Calculated properties

1. melilite-type Sr₂CdGe₂OS₆: revTPSS volume 24.4 Å³ per atom
2. Nd₃Ni₁₃B₂ [P6/mmm]: HSEsol volume 12.8 Å³ per atom [expt.: volume 13.14 Å³/atom (diffraction)]
3. C15 LaRu₂ [Fd3̄m]: r²SCANh volume 19.1 Å³ per atom [expt.: volume 19.49 Å³/atom (diffraction)]
4. CeRu2Si2 [I4/mmm]: MS2 volume 16.8 Å³ per atom [expt.: volume 17.15 Å³/atom (diffraction)]
5. Pd₂Al [Pnma]: PET-OMATPES (a learned potential that was trained on r²SCAN), at its own relaxed structure and not DFT's volume 14.4 Å³ per atom
6. Li₂WO₃(TeO₃) [P2₁/c]: r2SCAN meta-GGA volume 12.2 Å³ per atom [expt.: volume 12.21 Å³/atom (293 K, diffraction)]
7. neodymium aluminate [R3̄c]: r2SCAN meta-GGA volume 10.6 Å³ per atom [expt.: volume 10.69 Å³/atom (diffraction)]
8. InBr3 [C2/m]: r²SCANh volume 33.1 Å³ per atom [expt.: volume 30.33 Å³/atom (diffraction)]
9. C14 ScOs₂: DFT (PBE) volume 16.8 Å³ per atom
10. lacunar spinel AlV₄S₈ [F4̄3m]: HSE06+D3 volume 17.3 Å³ per atom
11. LBO (lithium triborate): BEEF-vdW volume 9.2 Å³ per atom [expt.: volume 8.98 Å³/atom (173 K, diffraction)]
12. CdCl2-type nickel(II) chloride: rVV10 volume 19.9 Å³ per atom [expt.: volume 20.31 Å³/atom (diffraction)]
13. columbite-type magnesium niobate: B3LYP volume 11.6 Å³ per atom [expt.: volume 11.31 Å³/atom (diffraction)]
14. A15 Nb3Al [Pm-3n]: BEEF-vdW volume 17.6 Å³ per atom
15. chalcopyrite AgAlSe2 [I-42d]: revPBE volume 26.0 Å³ per atom [expt.: volume 23.83 Å³/atom (diffraction)]
16. CuSCN [Pbca]: PBE+D3 volume 15.9 Å³ per atom [expt.: volume 16.53 Å³/atom (diffraction)]
17. rock salt europium(II) sulfide [Fm3̄m]: optB86b-vdW volume 24.2 Å³ per atom [expt.: volume 26.58 Å³/atom (diffraction)]
18. SmBiW₂O₉ [Pnma]: r²SCANh volume 14.1 Å³ per atom [expt.: volume 14.09 Å³/atom (293 K, diffraction)]
19. Ca3Cr2Si3O12 [Ia-3d]: r²SCAN+D4 volume 10.7 Å³ per atom [expt.: volume 10.79 Å³/atom (diffraction)]
20. rhombohedral perovskite LAO: BEEF-vdW volume 11.2 Å³ per atom [expt.: volume 11.05 Å³/atom (diffraction)]
21. Hg₃AsS₄Cl [P6₃mc]: r2SCAN meta-GGA volume 25.2 Å³ per atom
22. RbClO3 [R3m]: vdW-DF2 volume 18.2 Å³ per atom [expt.: volume 17.51 Å³/atom (diffraction)]
23. galenobismutite (PbBi₂S₄): MS2 volume 24.9 Å³ per atom [expt.: volume 25.03 Å³/atom (diffraction)]
24. dithallium tritelluride [Cc]: DFT (PBE) volume 37.2 Å³ per atom [expt.: volume 32.91 Å³/atom (diffraction)]